| Compound | Symmetry | System | experimental value | Method | Remark | Result |
|---|---|---|---|---|---|---|
| Ba3In4Bi4 | Immm | (015) surface | - | r²SCAN+rVV10 | - | work function 3.38 eV |
| NiAuIn | No. 194 | - | - | RPBE | - | adsorption energy of H by RPBE -0.08 eV; adsorption energy of OH by RPBE 0.08 eV; adsorption energy of H less that of OH by RPBE -0.15 eV |
| Sr₃Al₂O₆ | No. 166 | - | Sr3Al2O6 (Pa-3): formation enthalpy = -3544.7 kJ/mol (298 K) | r2SCAN meta-GGA | - | formation energy -3.18 eV per atom |
| TbMgGa3 | I-4m2 | - | - | r2SCAN meta-GGA | - | volume 19.7 Å³ per atom |
| LaSc₁₅In₃₂O₇₂ | No. 143 | - | - | HSE06 hybrid DFT | - | theoretical band gap 3.96 eV |
| Dy₂Cu₃Ga | No. 8 | - | - | r2SCAN meta-GGA | - | formation energy -0.41 eV per atom |
| Pt₆ZnIn | No. 123 | - | - | r2SCAN meta-GGA | - | volume 15.5 Å³ per atom |
| NaLa2Ag3Te8 | P4mm | - | - | HSE06 hybrid DFT | - | theoretical band gap 0.00 eV |
| V4Mo3Al | P4/mmm | - | - | the RPA on formation and cohesion (on r²SCAN's orbitals) | - | formation energy by the RPA -0.15 eV per atom |
| Ho₃Cu₃Sb₄ | No. 220 | - | - | HSE06 hybrid DFT | 4f levels left out | theoretical band gap 0.63 eV |
| Cu8Hg3TaSi4Te8Se8 | C2 | - | - | r²SCAN+rVV10 | - | formation energy -0.16 eV per atom |
| TlBiSe₂ | No. 166 | - | bulk modulus = 35.1 GPa (powder, equation of state under pressure) | r²SCAN+rVV10 | - | bulk modulus 43 GPa |